First-principles data

InGaB₂N₄ (I-42m) | DFT-PBEsol (remark: without LO-TO splitting) | top optical phonon: 894 cm-1
As₂SO (P-1) | r²SCAN+D3(BJ) | energy of formation: -0.40 eV/atom
BaSi₄O₉ (C2) | vdW-DF2 | volume: 12.1 Å³/atom
Ac4N2Se3 (C2/m) | DFT-r2SCAN | transverse speed of sound in a polycrystal: 1.651 km/s | elastic Debye temperature: 176.6 K
Nb₅In intermetallic (P4/mmm), +1.2% biaxial strain in the (001) plane | DFT-r2SCAN | volume: 18.8 Å³/atom
Ga₂Sb₄N₃As₃ (Pmm2), on the lattice of Ga2Al4N3As3 | DFT-PBEsol (remark: without LO-TO splitting) | top optical phonon: 659 cm-1
CsH₂N (Cm), -1% biaxial strain in the (100) plane | DFT-HSE06 | volume: 19.4 Å³/atom
Mg₂ZnC₃N₆ (C2/m), at 16 GPa | DFT-r2SCAN | lowest optical phonon at the zone centre (negative if imaginary): 157.1 cm⁻¹ | mean electronic relative permittivity: 3.845 | long-wavelength refractive index (mean over directions): 1.961
Y₂FeZnC (yttrium iron zinc carbide) (P4/mmm) | DFT-PBEsol | elastic constant C33: 359.2 GPa | elastic constant C44: 48.99 GPa | Poisson's ratio (Hill average): 0.256 | longitudinal speed of sound in a polycrystal: 5.870 km/s | transverse speed of sound in a polycrystal: 3.361 km/s | elastic Debye temperature: 429.2 K
HgGa₂Se₂ (mercury gallium selenide) (R-3m) | PET-OMat-S (machine-learned potential) (remark: doubtful: it relaxed to a cell whose proportions differ from the given one's by over 8%) | shear modulus (Hill average): 6.52 GPa | Young's modulus (Hill average): 16.24 GPa | Poisson's ratio (Hill average): 0.245
InAlPSb (R3m) | DFT-HSE06 | calculated band gap: 0.18 eV
LiRhSe2 (R-3m) | PET-OMAD-S (machine-learned potential) | shear modulus (Hill average): 24.83 GPa | Young's modulus (Hill average): 65.75 GPa | elastic constant C11: 130.9 GPa | elastic constant C12: 59.46 GPa | elastic constant C13: 38.68 GPa | elastic constant C33: 66.83 GPa
Fe₄Ni₅ intermetallic (I4/mmm) | DFT-PBEsol | energy of formation: -0.03 eV/atom
Cs₃AuO (caesium auride oxide) (Pm-3m) | DFT (LDA) | volume: 34.9 Å³/atom; vs experiment: Cs3AuO (P63/mmc): volume = 37.49 Å³/atom (diffraction)
Nb2PtAl3 (Cmmm) | DFT-HSE06 | lowest optical phonon at the zone centre (negative if imaginary): 65.19 cm⁻¹
TaZr₂ intermetallic (P6/mmm) | SOGGA | lowest optical phonon at the zone centre (negative if imaginary): 51.74 cm⁻¹